{"compound": "Al₂Co₅Ni", "space_group": "I4/mmm", "method": "PET-OMat-S (machine-learned potential)", "bulk modulus B [GPa]": 171}
{"compound": "NiRhF₆", "space_group": "P312", "method": "PET-OMat-S (machine-learned potential)", "bulk modulus B [GPa]": 66}
{"compound": "Co₂Fe₂Ni₃", "space_group": "Cm", "method": "SevenNet-l3i5 (machine-learned potential)", "bulk modulus B [GPa]": 179}
{"compound": "Cu₂FeAlO₄", "space_group": "P312", "method": "MACE-MPA-0 (machine-learned potential)", "bulk modulus B [GPa]": 119}
{"compound": "Co₂CuIn", "space_group": "P4/mmm", "method": "MACE-MPA-0 (machine-learned potential)", "remark": "doubtful: it relaxed to a cell whose proportions differ from the given one's by over 8%", "bulk modulus B [GPa]": 133}
{"compound": "Na₃P", "space_group": "Pm-3m", "method": "GGA-PBEsol", "bulk modulus B [GPa]": 14, "measured": "Na3P (hexagonal Na3As-type, P63/mmc): bulk modulus = 26.5 GPa (powder, 300 K, XRD pressure-volume data)"}
{"compound": "V₃Ir₂", "space_group": "P4/mmm", "method": "PET-OMat-S (machine-learned potential)", "bulk modulus B [GPa]": 246}
{"compound": "LiVTe₂", "space_group": "P-3m1", "method": "SevenNet-l3i5 (machine-learned potential)", "bulk modulus B [GPa]": 33}
{"compound": "Ca₂Ag", "space_group": "I4/mmm", "method": "PET-OMAD-S (machine-learned potential)", "bulk modulus B [GPa]": 28}
{"compound": "ordered Hg₀.₄Zn₀.₆S₀.₆Te₀.₄", "space_group": "R3m", "method": "MACE-MPA-0 (machine-learned potential)", "bulk modulus B [GPa]": 46}
{"compound": "CO₂", "space_group": "P4₂/mnm", "method": "HSE06+D3", "bulk modulus B [GPa]": 6, "measured": "CO2 (Pa-3): bulk modulus = 6.35 GPa (150 K, adiabatic)"}
{"compound": "Au2Ag3", "space_group": "P2/m", "method": "EAM (force field)", "bulk modulus B [GPa]": 123}
{"compound": "Al₃CoNi", "space_group": "P3m1", "method": "GGA-PBEsol", "bulk modulus B [GPa]": 146}
{"compound": "Sc₂TiN₃", "space_group": "Cmmm", "method": "MACE-MPA-0 (machine-learned potential)", "bulk modulus B [GPa]": 227}
{"compound": "Ba₂PdSe", "space_group": "R-3m", "method": "GGA-PBEsol", "bulk modulus B [GPa]": 36}
{"compound": "ordered In₀.₆Al₀.₄Sb₀.₈As₀.₂", "space_group": "Imm2", "method": "r²SCAN", "bulk modulus B [GPa]": 51}